{"formula": "LaAgZn2", "sg": "Pnma", "case": "(001) surface, 10.2 Å film", "xc": "HSE06", "remark": "doubtful: it includes the strain energy of another functional's geometry", "surface formation energy [J/m2]": 0.86}
{"formula": "Au₃Ag₇", "sg": "C2/m", "xc": "EAM (force field)", "bulk modulus B [GPa]": 117}
{"formula": "TlAlPo₂(101)", "sg": "I4/mcm", "case": "film 5.4 angstroms in thickness", "xc": "LDA", "calculated minimum vertical band gap [eV]": 1.051}
{"formula": "NbGe₂", "sg": "P6₄22", "xc": "WC+SOC", "calculated band-gap energy [eV]": 0.00, "expt.": "band gap = 0 eV (a metal, no gap)"}
{"formula": "YbFe₄Ge₂", "sg": "P4₂/mnm", "xc": "SevenNet-l3i5 (machine-learned potential)", "volume [Å³ per atom]": 14.5, "expt.": "volume = 14.47 Å³/atom (diffraction)"}
{"formula": "Ti₃NiS₆(11-20)", "sg": "R-3", "case": "film 5.8 angstroms in thickness", "xc": "r2SCAN+rVV10", "remark": "doubtful: it includes the strain energy of another functional's geometry", "surface formation energy [J/m2]": 0.84}
{"formula": "ScNi₂Ge₂(100)", "sg": "I4/mmm", "case": "film 5.8 angstroms in thickness", "xc": "HSE06", "DOS within ~0.2 eV of E_F [states/eV per atom]": 0.382}
{"formula": "TiPtS₄", "sg": "P-3m1", "case": "Ta at the Ti position (Ta_Ti), substitution level 1/4", "xc": "rev-vdW-DF2", "unit cell dimension a [Å]": 3.481, "cell parameter along the c axis [Å]": 10.92, "average of the 6 shortest interatomic distances from the doping site [Å]": 2.471, "relative change in volume per atom [%]": 1.107}
{"formula": "Zr₂PtNi₂(100)", "sg": "P4/mbm", "case": "film 6.9 angstroms in thickness", "xc": "HSE06", "DOS within ~0.2 eV of E_F [states/eV per atom]": 0.516}
{"formula": "rock-salt DyS(110)", "case": "film 3.9 angstroms in thickness", "xc": "BEEF-vdW", "remark": "not the ground state", "work function Φ [eV]": 2.85}
{"formula": "SnGaF5", "sg": "C2/c", "case": "Tl substituting for Sn, 1 in 4", "xc": "PBEsol", "cell spin magnetic moment [Bohr magnetons]": 1, "largest local magnetic moment (spin contribution) [Bohr magnetons]": 0.241}
{"formula": "Hf3S2Se3Te", "sg": "Cm", "case": "neutral Te-on-S antisite (site 2 of 2), 27-atom cell", "xc": "HSE06+D3(BJ)", "calculated largest energy gap near the Fermi level [eV]": 0.571, "calculated energy gap between occupied and unoccupied states [eV]": 0.571}